First-principles data

MgRh4TiZn2 in P4/mmm, +2.4% shear strain between [100] and [001]; HSE; computed bandgap: 0.00 eV
scheelite-type LuVO4 in I41/a, +2.4% uniaxial strain along [100]; SG4; computed bandgap: 2.45 eV; vs lab value: unstrained LuVO4 (I41/amd): band gap 3.79 eV (normal-incidence reflectance maximum)